DFT results

We ran GGA-PBEsol on ordered In0.4Ga0.6As (space group R3m) (+1.5% (0001) biaxial strain) and found that its lattice strain Δd/d0 of the (0001) planes is -0.785 %.
We ran SevenNet-l3i5+D3(BJ) (machine-learned potential) on Mo4S6SeTe (space group Pm) (P = 4 GPa) and found that its V/N is 17.4 Å³ per atom.
We ran GW (G0W0 from PBE) on ordered Ga0.25Al0.75N (space group P-4m2) and found that its theoretical bandgap energy is 4.57 eV. Experiment gives Ga0.25Al0.75N (alloy, P63mc) a band gap of 5.2 eV (film, doped, 295 K, photoluminescence).
When Zn2Sn5O7 (space group C2/m) is calculated with GGA-PBEsol, the density is 6.169 g/cm^3, the mean distance to the closest neighbouring atom is 2.096 Å, the cell parameter a is 14.57 Å, the cell length b is 4.754 Å, the cell length c is 7.388 Å and the conventional unit-cell parameter β is 118.4 degrees.
We ran LAK on MoNb (space group Cmmm) and found that its theoretical bandgap energy is 0.00 eV.
When GeSc2SeTe3 (space group Imm2) ((001) plane strained biaxially by -3.6%, remaining dimensions unchanged) is calculated with GGA-PBE, the mean distance to the closest neighbouring atom is 2.732 Å, the shortest center-to-vertex distance in the Se coordination polyhedron is 2.549 Å and the maximum first-shell Se–neighbour separation r_max is 2.805 Å.
When TiSi2 (titanium disilicide) (space group Fm-3m) is calculated with rSCAN, the density of states N(E) averaged over approximately EF ± 0.2 eV is 1.053 states/eV per atom and the average Fermi velocity is 3.772 10⁵ m/s.
When cubic silver tantalate is calculated with LDA, the directionally averaged hole effective mass (harmonic mean) is 1.536 m0.